Simulation summary

monoclinic Cu2SiS3 in Cc, at 10 GPa by PET-OMat-S+D3(BJ) (machine-learned potential) → volume 16 Å³ per atom
MgY2 in I4/mmm, +0.75% biaxial strain in the (100) plane by r2SCAN+SOC → density of states within about 0.2 eV of the Fermi level 1.323 states/eV per atom, mean Fermi velocity 2.135 10⁵ m/s, energy relative to the unstrained cell 0.721 meV/atom, mean in-plane stress, positive in tension 0.465 GPa
orthorhombic Ru₃PtPdNi₇ intermetallic in Pmmm by AM05 → density of states within about 0.4 eV of the Fermi level 1.760 states/eV per atom
GdI3O9 in P21/c by DFT-HSE06 → largest spin moment on one atom 6.946 μB
triclinic C₁₀H₆F₆N₂O₂ in P1̄, P = 6 GPa by r2SCAN+D3(BJ) → longest distance from C to its first shell of neighbours 1.399 Å, change in volume -17.89 %
orthorhombic Nb₃VPt₈ intermetallic in Immm by DFT-PBEsol → density of states within about 0.4 eV of the Fermi level 0.568 states/eV per atom, shear modulus (Hill average) 54.35 GPa, Young's modulus (Hill average) 152.5 GPa, Poisson's ratio (Hill average) 0.403, longitudinal speed of sound in a polycrystal 4.468 km/s, transverse speed of sound in a polycrystal 1.801 km/s
tetragonal Cs₂LuInI₆ (cesium lutetium indium iodide) in P4/mmm by r2SCAN+D3(BJ) (remark: doubtful: it includes the strain energy of another functional's geometry) → energy of formation -1.6 eV per atom
trigonal Ta₂W₃Ru₄ intermetallic in P3̄m1 by PET-OMat-S (machine-learned potential) → volume 16 Å³ per atom
tetragonal Ge₂OF₂ in P4₂/nmc by DFT (LDA) → mean electron mass 1.15 electron masses
Sn3SSe3Te2 in P3m1 by DFT (LDA) → density of states within about 0.2 eV of the Fermi level 0.265 states/eV per atom
Ba2Sr4N3H3 in C2/m, +1% biaxial strain in the (010) plane by DFT-HSE06 → mean electron mass 0.59 electron masses
tetragonal HfZn intermetallic in P4/nmm by DFT-PBEsol → energy of formation -0.2 eV per atom
dhcp Al in P63/mmc, +2.25% biaxial strain in the (0001) plane, other dimensions held by EAM (force field) (remark: without LO-TO splitting) → top optical phonon 301 cm⁻¹
Zn8Sn in I4/mmm by PET-OMat-S (machine-learned potential) (remark: without LO-TO splitting) → top optical phonon 151 cm⁻¹
monoclinic Cd₃Zn₄SSe₆ in Cm, +1.5% uniaxial deformation along [010] by BEEF-vdW → calculated smallest direct gap 0.957 eV
AlB2-type chromium diboride, -1% (0001) biaxial strain by HSEsol → density of states within about 0.2 eV of the Fermi level 0.170 states/eV per atom, spin polarisation near the Fermi level 21.86 %, largest spin moment on one atom 2.330 μB [experimental value: unstrained CrB2 (hexagonal C32 (AlB2-type), P6/mmm): ordered moment = 0.5 μB (single crystal, for Cr, neutron scattering)]
Na2SrCaMg2Si2N6 in C2 by MACE-MPA-0+D3(BJ) (machine-learned potential) → energy of formation -1.1 eV per atom
rhombohedral Ba₂AuO₂Br in R3̄m by DFT-PBEsol → shear modulus (Hill average) 13.62 GPa, Young's modulus (Hill average) 37.12 GPa, elastic constant C11 70.00 GPa, elastic constant C12 40.54 GPa, elastic constant C13 30.66 GPa
monoclinic Mn₃FeGe₂F₁₂ in C2 by r2SCAN+rVV10 → volume 14 Å³ per atom
Ba2LuInAu2Te6 in C2/m by PET-OMat-S (machine-learned potential) (remark: without LO-TO splitting) → top optical phonon 151 cm⁻¹
Mn2Fe5Pt3 in P2/m by optPBE-vdW → density of states within about 0.2 eV of the Fermi level 0.865 states/eV per atom, spin polarisation near the Fermi level -28.22 %, largest spin moment on one atom 3.175 μB
Mn5Ir in Amm2, on the lattice of Mn5Ni by LAK → density of states within about 0.2 eV of the Fermi level 0.994 states/eV per atom
cubic LiZrPdAl intermetallic in P4̄3m by PET-OMat-S (machine-learned potential) → bulk modulus 94 GPa
TiSeHBr in R3m by RPA@r2SCAN → energy of formation -1.0 eV per atom
hexagonal V₂MoSe₆ (vanadium molybdenum selenide) in P6̄m2 by r2SCAN+rVV10 (remark: doubtful: the gap is so narrow that the bands may be crossed or inverted) → calculated band gap 0.1 eV
triclinic H₃Se₂ in P1, P = 4 GPa by DFT-r2SCAN → mean electron mass 0.32 electron masses
tetragonal PuOs₂Sn₂ intermetallic in I4/mmm by mBEEF → net moment 1.1 μB per atom
FeMo4CoAl6 in Amm2 by PBEsol+DMFT → calculated band gap 0.0 eV
hexagonal Ni₃In₂Bi intermetallic in P6/mmm, +0.75% (0001) biaxial strain by PBEsol+DMFT → largest lasting moment of a d shell in the paramagnet 0.075 μB, largest instantaneous moment of a d shell 0.966 μB, mass enhancement of the quasiparticles 1.291
rhombohedral Ba₂LaBiO₆ (barium lanthanum bismuth oxide) in R3̄ by DFT-PBEsol (remark: doubtful) → hole mass (harmonic mean over directions) 1.579 m_e
Fe2CoNi5 in Pmmm by DFT (LDA) → net moment 1.3 μB per atom
6H-silicon carbide in P6₃mc by TM (remark: doubtful: the result may have an error that comes from the set-up or the analysis) → hole mass (harmonic mean over directions) 0.631 m_e [experimental value: hole mass = 1 m_e (6H, single overall value)]